* O8 Sr6 Ti1 [No. 225], absolute temperature 300 K: DFT (r2SCAN) cubic force at classical thermal amplitudes (% of harmonic) 15, Γ<sub>4ph</sub> as a percentage of Γ<sub>total</sub> for heat-carrying phonons 7, coherences' conductivity κ<sub>C</sub> as a percentage of total lattice thermal conductivity 10
* beta-CdP2 [P43212]: DFT (r2SCAN) refractive index for light polarized perpendicular to the c axis 3.011, refractive index for light polarized along the c axis 2.915 [observed: refractive index = 3.422 (single crystal, at 632.8 nm, in the basal plane, 293 K), refractive index = 3.281 (single crystal, at 632.8 nm, along c, 293 K)]
* tetragonal BaTiO<sub>3</sub> [No. 99]: DFT (r2SCAN) powder SHG coefficient 12.6 pm/V, max. d<sub>SHG</sub> (all polarizations parallel) 15.1 pm/V, nonlinear optical Miller delta δ<sub>M</sub> 0.143 pm/V
* Au1 O2 Y1 [No. 166]: DFT (r2SCAN) ion-clamped dielectric constant 5.12, lattice contribution to the permittivity ε<sub>latt</sub> 6.03, refractive index 2.26, Δn 0.108, sub-gap reflectivity R 0.150, electronic polarizability 9.12 Å³ per formula unit